Ba3P4O13 (P-1): theory against experiment

### Volume
| source | value | notes |
|---|---|---|
| r2SCAN meta-GGA | 15.2 Å³/atom | calculated |
| measured | 15.02 Å³/atom | 293 K, diffraction |